Simulation summary

At the OFR2 level, α-Cd3P2 in P4_2/nmc shows a unit-cell parameter a of 8.734 Å and a c of 12.264 Å. In the lab, it shows a = 8.746 Å (tetragonal, 300 K).

At the r2SCAN0 level, K2CrO4 in Pnma shows a frequency of the highest optical mode at Γ with LO–TO splitting of 1039 cm⁻¹.

At the r2SCAN meta-GGA level, rutile F2Mn (remark: the highest polar mode's) shows a zone-center TO phonon frequency of 363 cm⁻¹.

According to PBE+D3, Br2CuO2Sr2 in I4/mmm has a m_spin(Cu) of 0.00 Bohr magnetons.

At the vdW-DF3-opt2 level, bixbyite In2O3 in Ia-3 shows a B0 of 153 GPa. In the lab, it shows a bulk modulus of 184 GPa (powder, synchrotron XRD in diamond anvil cell at room temperature).

According to MS2, rock-salt BrLi has a second-order elastic constant C33 of 53.3 GPa, a second-order elastic constant C44 of 22.3 GPa and a second-order elastic constant C66 of 22.3 GPa. In the lab, it shows a C44 of 19.3 GPa.

At the OFR2 level, P2S6Zn2 in C2/m shows an E_form of -0.46 eV atom⁻¹.

At the optB88-vdW level, Ge3Ti5 in P6_3/mcm shows an E_form of -0.68 eV atom⁻¹. Measurements on it find a formation enthalpy of -558.4 kJ/mol (powder, 298 K, Knudsen effusion mass spectrometry).

According to r2SCAN meta-GGA, Be2C in Fm-3m has an E_form of -0.29 eV atom⁻¹. In experiments on Be2C (Fm-3m), the formation enthalpy is -28 kcal/mol (298 K).

At the r2SCAN+D3 level, T′-CuNd2O4 in I4/mmm (remark: the highest polar mode's) shows a zone-center TO phonon frequency of 517 cm⁻¹.

At the HSE06 hybrid DFT level, Bi2MnTe4 in R-3m shows an E_form of -0.38 eV atom⁻¹.

At the PBE+D3 level, rock-salt BrRb in Fm-3m shows an E_form of -1.80 eV atom⁻¹. As measured, BrRb (Fm-3m) has a formation enthalpy of -395 kJ/mol (298 K).